First-principles data

Formula & Symmetry & System & experiment & Functional & Cell volume per atom [Å³ per atom] \\
\hline
LiMgAuSn & F-43m & - & volume 16.89 Å³/atom (diffraction) & DFT (r2SCAN) & 18.2 \\
GaNbC2 & P63mc & - & - & PET-OMat-S+D3(BJ) (machine-learned potential) & 13.5 \\
YB5C & P4mm & - & - & DFT (PBEsol) & 9.6 \\
ordered Hf0.5Zr0.5S1.5Se0.5 & P3m1 & under uniaxial strain of +1% in the [0001] direction & - & MACE-MPA-0+D3(BJ) (machine-learned potential) & 22.6 \\